{"compound": "MoPt2", "space_group": "Immm", "method": "MEAM (force field)", "volume per atom [Å³ per atom]": 14.9, "observed": "volume 14.77 Å³/atom (diffraction)"}
{"compound": "TiV3Te8", "space_group": "R-3m", "system": "spins parallel", "method": "HSE06+D3(BJ)", "total magnetic moment per atom [μB per atom]": 0.34}
{"compound": "Lu₂Cu₂S₅", "space_group": "P4₂/m", "system": "in the La₂Cu₂S₅ lattice", "method": "hybrid DFT (HSE06)", "D(E) averaged from about 0.4 eV below to about 0.4 eV above EF [states/eV per atom]": 0.264}
{"compound": "CoAlGe", "space_group": "Imma", "method": "DFT (PBEsol)", "heat of formation [eV per atom]": -0.31}
{"compound": "NbPt₃", "space_group": "Pm-3m", "method": "PBEsol+D3(BJ)", "lowest zone-centre optic mode frequency (negative when imaginary) [cm⁻¹]": 117.0}
{"compound": "MoSn3S6Se2", "space_group": "C2/m", "method": "SCAN+rVV10", "remark": "doubtful: it includes the strain energy of another functional's geometry", "heat of formation [eV per atom]": -0.42}
{"compound": "ScTiHfN", "space_group": "P-3m1", "method": "hybrid DFT (HSE06)", "theoretical energy band gap [eV]": 0.00}
{"compound": "body-centered tetragonal In", "method": "SCAN", "reflectivity R(λ = 589 nm) [%]": 88.65, "refractive index at a wavelength of 589 nm": 1.204, "extinction coefficient at 589 nm": 6.131, "refractive index at a wavelength of 193 nm": 0.131, "extinction coefficient at 193 nm": 1.851, "observed": "refractive index 0.65 (at 420 nm, 298 K)"}